| Crystal | Symmetry | Method | Remark | Volume [Å³/atom] | observed |
|---|---|---|---|---|---|
| SrMg | Cmmm | DFT (LDA) | - | 33.5 | - |
| Pb6C4SnGe | C2 | DFT (PBEsol) | - | 23.8 | - |
| YScNb2O8 | P2 | DFT (PBEsol) | doubtful | 11.6 | - |
| BaSrZrTiO6 | Pmmm, #47 | DFT (LDA) | - | 12.9 | - |
| zinc-blende GaP | F-43m | DFT (PBEsol) | - | 20.1 | volume = 20.24 Å³/atom (diffraction) |
| Mg2TiSiO6 | R3, #146 | DFT (PBEsol) | - | 9.3 | - |
| copper(II) telluride (CuTe) | Fm-3m, #225 | PBE+D3(BJ) | - | 20.3 | CuTe (Pmmn): volume = 22.45 Å³/atom (diffraction) |
| InAlAsP | Cm, #8 | DFT (r2SCAN) | - | 24.2 | - |
| Cd3Zn3TeS2Se3 | P31m | Stillinger-Weber (force field) | - | 25.1 | - |
| Cd2SeTe | P3m1, #156 | DFT (PBE) | - | 32.7 | - |
| CdZnCl4 | C2/m, #12 | PBE+D3(BJ) | - | 23.1 | - |
| Ir2PtNiSi4 | Pm, #6 | DFT (PBEsol) | - | 13.8 | - |
| Ti3NbSi4 | Pmmm, #47 | PET-OMAD-S (machine-learned potential) | - | 14.5 | - |
| Mo2S2SeTe | Cm | PET-OMat-S+D3(BJ) (machine-learned potential) | - | 19.4 | - |
| Sc4InN5 | C2/m, #12 | DFT (PBEsol) | - | 11.4 | - |
| InGa2AlP4 | Cm | DFT (PBEsol) | - | 21.4 | - |
| Ca2TeSe | P4/mmm, #123 | PET-MAD-S 1.6 (machine-learned potential) | - | 29.5 | - |
| Sc3InN4 | Pm-3m, #221 | DFT (PBE) | - | 11.9 | - |
| CoNiSi2 | P2_1, #4 | DFT (PBEsol) | - | 10.9 | - |
| BiTaS4 | Cm, #8 | PBE+D3(BJ) | - | 22.3 | - |
| SnGeSi2O8 | P1 | SevenNet-l3i5 (machine-learned potential) | - | 16.5 | - |
| Ba2LaTaO6 | C2/m, #12 | DFT (PBE) | - | 16.6 | - |
| YAg3AuIn | R3m, #160 | DFT (LDA) | - | 18.8 | - |
| cubic scandium mononitride | - | LAK | - | 11.7 | volume = 10.94 Å³/atom (diffraction) |